Computed values

Al2 O6 Pb1 Sn1 (space group I-42m, no. 121) | HSE06@PBE | theoretical direct band gap 2.754 eV
zinc-blende hafnium carbide (space group F-43m, no. 216), at a pressure of 4 GPa | HSE06@PBE (remark: doubtful: the step to a band edge, which was taken from another method's bands, may not hold here) | theoretical direct band gap 0.839 eV
Ge1 Li8 O6 (space group R-3, no. 148), -0.8% (0001) biaxial strain | PBE | theoretical direct band gap 4.368 eV
ZrSi4C5 (space group P3m1) | PBEsol | theoretical direct band gap 1.026 eV
Ga1 In1 O3 (space group R3c, no. 161) | HSE06@PBE | theoretical direct band gap 3.345 eV; vs experimental value: Ga1 In1 O3 (β-Ga2O3 type, C2/m): band gap 3.3 eV (approximate)
Ge1 Si7 (space group R3m, no. 160), +1.6% (0001) biaxial strain | HSE06 | theoretical direct band gap 1.594 eV
Al1 Hf2 Li1 O6 (space group Pmm2, no. 25) | r2SCAN | theoretical direct band gap 3.159 eV
CdI2-type hafnium diselenide, -0.8% (0001) biaxial strain | GW (G₀W₀@PBE) | theoretical direct band gap 2.042 eV; vs experimental value: unstrained HfSe2 (1T, P-3m1): smallest direct gap 2.02 eV (reflectivity)
hexagonal indium nitride | PBE0+D3(BJ)+SOC | theoretical direct band gap 1.349 eV; vs experimental value: band gap 0.7 eV (wurtzite, 298 K, approximate)
Cd2Sb2O7 (space group Fd-3m) | PBE0@PBE | theoretical direct band gap 2.620 eV
HfZrTi2O8 (space group Pm) | WC | theoretical direct band gap 2.817 eV
Ba1 O12 Sb4 Sr1 (space group P2/m, no. 10), -2.25% (001) biaxial strain | HSE06@PBE | theoretical direct band gap 4.976 eV